Computed values

Experiment gives CrSe (P63/mmc) an ordered moment of 2.9 μB (powder, for Cr, in the basal plane, neutron diffraction). Calculations on NiAs-type CrSe (space group No. 194) with PBE (remark: not the ground state) yield a mean density of states in a window of roughly ±0.2 eV centred on EF of 0.539 states/eV per atom, a mean magnitude of the group velocity on the Fermi surface of 3.376 10⁵ m/s, a spin polarisation near the Fermi level of 39.68 % and a max. atomic spin moment ms of 3.509 μ_B.
Experiment gives In2CdTe4 (I-4) a volume of 34.10 Å³/atom (diffraction). Calculations on In2CdTe4 (space group No. 1) with PET-MAD-S 1.6 (machine-learned potential) yield an average volume per atom of 36 Å^3/atom.
With PBEsol, we obtain for rocksalt NaI (-1.5% uniaxial strain along [111]) (remark: doubtful) a softest optical mode frequency at q = 0 (negative if unstable) of 127.1 1/cm.
With PBEsol, we obtain for AgAuCuSn (space group P3m1) an E_form of 0.1 eV per atom.
Calculations on CrAuO2 (space group No. 12) with PET-OMat-S (machine-learned potential) (remark: doubtful: it relaxed to a cell whose proportions differ from the given one's by over 8%) yield a modulus of rigidity (Hill average) of 55.18 GPa, a polycrystalline Young's modulus (Hill) of 147.7 GPa, a VRH Poisson's ratio of 0.338, an isotropic aggregate VP of 4.941 km/s, a S-wave velocity of the polycrystalline material of 2.442 km/s and a Debye temperature from elastic constants of 350.7 K.
With revPBE, we obtain for ZrAgS2 (space group No. 160) an average volume per atom of 20 Å^3/atom.
As measured, GeS2 (I-42d) has a volume of 22.88 Å³/atom (diffraction). Calculations on GeS2 (space group No. 205) with PBE+D3(BJ) yield an average volume per atom of 18 Å^3/atom.
Calculations on Al4AsSb3 (space group P3m1) with PBE (remark: doubtful: the gap is so narrow that the bands may be inverted) yield a harmonic mean of the directional hole effective masses of 0.183 m_e.
With LDA, we obtain for HgCa2Sb (space group No. 225) (+3% biaxial strain in the (111) plane) a mean density of states in a window of roughly ±0.2 eV centred on EF of 0.733 states/eV per atom, a mean magnitude of the group velocity on the Fermi surface of 5.603 10⁵ m/s and an average in-plane normal stress (+ tensile, − compressive) of 2.477 GPa.
With HSE06@PBE, we obtain for a 2D slab of Sb3InSe2Te4 a calculated minimum vertical band gap of 1.340 eV.
With HSE06@PBE, we obtain for a 2D slab of InBiSe3 (+1.2% uniaxial strain in its plane, at right angles to a shortest lattice vector) a calculated minimum vertical band gap of 1.154 eV.
With PBEsol, we obtain for AuSi2N3 (space group No. 36) an average volume per atom of 11 Å^3/atom.
With MACE-MPA-0 (machine-learned potential), we obtain for NbMoCN (space group No. 160) (at 3 GPa) an average volume per atom of 11 Å^3/atom.
With PBE, we obtain for Cu5In3O4 (space group No. 5) an average volume per atom of 18 Å^3/atom.
Calculations on GaIn6As7 (space group No. 160) (+0.5% biaxial strain in the (0001) plane) with LDA yield an E_strained − E_unstrained of 0.531 meV per atom and an average in-plane normal stress (+ tensile, − compressive) of 0.621 GPa.
In the lab, unstrained PtS (tetragonal, B17, P42/mmc) shows an optical gap of 0.8 eV (polycrystal). Calculations on PtS (space group P42/mmc) (+1.5% biaxial strain in the (100) plane) with r²SCAN yield a calculated band-gap energy of 0.6 eV.
Calculations on KScZr2O6 (space group Amm2) with PBEsol yield an E_form of -3.1 eV per atom.
Calculations on Li2HCl (space group No. 166) (+3% uniaxial strain along [1-100], other dimensions held) with PBEsol yield a softest optical mode frequency at q = 0 (negative if unstable) of 196.8 1/cm and a mean high-frequency relative permittivity of 3.472.
Calculations on otavite (CdCO3) (space group R-3c) with rVV10 yield a harmonic mean of the directional hole effective masses of 1.703 m_e.
In experiments on unstrained NaCl (phase not stated), the band gap is 8.5 eV (approximate, exciton absorption not clearly separated, optical absorption). Calculations on NaCl (on the lattice of NaBr) with GW (G0W0@PBE) yield a calculated band-gap energy of 7.5 eV.
Calculations on Al2GaN3 (space group No. 156) (-1% biaxial strain in the (0001) plane) with PBE yield an a of 3.126 Å, a lattice constant c of 15.37 Å, a mass density of 4.230 g/cm³, a mean NN distance of 1.910 Å, a minimum distance from Ga to its nearest neighbors of 1.929 Å and a largest Ga–ligand distance in the first coordination shell of 1.984 Å.
Calculations on Ta2NbC3 (space group Immm) with PET-OMat-S (machine-learned potential) yield an average volume per atom of 11 Å^3/atom.
Calculations on V4TiHfH8 (space group No. 82) (at 8 GPa) with r²SCAN yield an a of 5.221 Å, a lattice constant c of 7.673 Å, a mass density of 6.957 g/cm³, a mean NN distance of 1.794 Å, a minimum distance from Hf to its nearest neighbors of 1.989 Å and a largest Hf–ligand distance in the first coordination shell of 2.008 Å.
Calculations on Al3As2Sb (space group No. 156) (+1.5% uniaxial strain along [1-100]) with SevenNet-l3i5 (machine-learned potential) yield an average volume per atom of 26 Å^3/atom.